Computed values

MACE-MPA-0 (machine-learned potential) gives C10H8I2N2Pt (space group C2/c, #15) (remark: doubtful: it includes the strain energy of another functional's geometry) a ΔHf of -0.07 eV atom⁻¹.

r²SCAN gives PtSi2Ta2 (space group Immm, #71) a ΔHf of -0.65 eV atom⁻¹.

RPA@r2SCAN predicts that TlGaO2 (space group Ima2) has a ΔHf of -1.61 eV atom⁻¹.

GGA-PBEsol predicts that AlCoFe2Sc2 (space group C2/m, #12) ((100) in-plane biaxial strain of +1%) has a mean density of states in a window of roughly ±0.2 eV centred on EF of 0.794 states/eV per atom, a spin polarization near the Fermi level of -11.87 %, a max. atomic spin moment ms of 1.631 μ_B, an elastic strain energy of 1.521 meV/atom and a half-trace of the in-plane stress tensor (compression negative) of 1.737 GPa.

HSE gives B12Zr (space group Fm-3m, #225) ((001) in-plane biaxial strain of +2%) a V/N of 7.9 Å³ per atom. In experiments on unstrained B12Zr (Fm-3m), the volume is 7.81 Å³/atom (140 K, diffraction).

optPBE-vdW gives Co3Mn2Pt3ReV3 (space group P-1, #2) ((100) in-plane biaxial strain of +1.5%) (remark: doubtful) a net magnetic moment μ of 0.28 μB per atom.

TASK gives Al6Mo2NbPt2 (space group Cm, #8) a mean density of states in a window of roughly ±0.4 eV centred on EF of 0.560 states/eV per atom.

MN12-SX gives SrCu2SiSe4 (space group I222) a calculated E_gap of 1.43 eV.

r²SCAN gives δ-Sb2Te ([11-20] axis strained uniaxially by +3%) a mean density of states in a window of roughly ±0.2 eV centred on EF of 0.072 states/eV per atom.

r²SCAN predicts that Hf6CoGa2 (space group P-62m) (at 12 GPa) has a V/N of 17.5 Å³ per atom.

r²SCAN predicts that Ba2Fe3O8Y (space group P4/mmm, #123) ((100) in-plane biaxial strain of -0.75%) has a V/N of 12.9 Å³ per atom.

GGA-PBEsol gives AlO4VZn (space group Imma, #74) (NSP calculation) (remark: doubtful: it relaxed to a cell whose proportions differ from the given one's by over 8%) a mean density of states in a window of roughly ±0.4 eV centred on EF of 0.594 states/eV per atom and an energy relative to the solution obtained from ferromagnetic initial spins of 425.1 meV per V atom.

PBEsol+DMFT predicts that Pb3FeNb2O9 (space group P-3m1) (on the lattice of Ba3FeNb2O9) has a largest lasting magnetic moment of any d shell in the paramagnetic regime of 3.823 μ_B and a largest instantaneous d-shell magnetic moment of 3.854 μ_B.

PET-OMAD-S (machine-learned potential) gives Ge2Sn4Se5Te (space group P3m1) a ΔHf of -0.34 eV atom⁻¹.

HSE gives Co2Mo2Nb3 (space group R-3m, #166) a V/N of 15.6 Å³ per atom.

r²SCAN gives CrSe (space group I-4m2, #119) a net magnetic moment μ of 0.00 μB per atom.

LAK gives sinoite (N2OSi2) (shear strain of +3.6% between the [100] and [010] directions) a calculated lowest direct band-gap energy E_dir of 5.566 eV.

r²SCAN gives Lu5SSe4 (space group I4/mmm, #139) ((001) in-plane biaxial strain of -3%) (remark: doubtful) an elastic strain energy of 26.85 meV/atom.

PET-OMat-S (machine-learned potential) gives Hg5S2Te4Zn (space group P3m1, #156) a V/N of 32.3 Å³ per atom.

HSE gives LiNi8 (space group I4/mmm, #139) a calculated E_gap of 0.00 eV.

GGA-PBEsol gives AgO8W3 (space group C2/m, #12) an average first-shell bond length around the W site of 1.876 Å.

GW (G0W0 from HSE06) predicts that C2H2N2O (space group Pnma) (at 4 GPa) has a calculated lowest direct band-gap energy E_dir of 7.274 eV.

GGA-PBEsol gives CaZr4N5 (space group I4/m) a lowest zone-centre optic mode frequency (negative when imaginary) of 170.6 cm⁻¹.

r²SCAN gives CoGeRhSc (space group F-43m, #216) (under 15 GPa pressure) an a of 5.951 Å, a volumetric mass density of 8.805 g/cm³, a mean nearest-neighbour distance of 2.577 Å and an average Rh-site bond length (8 nearest neighbors) of 2.577 Å.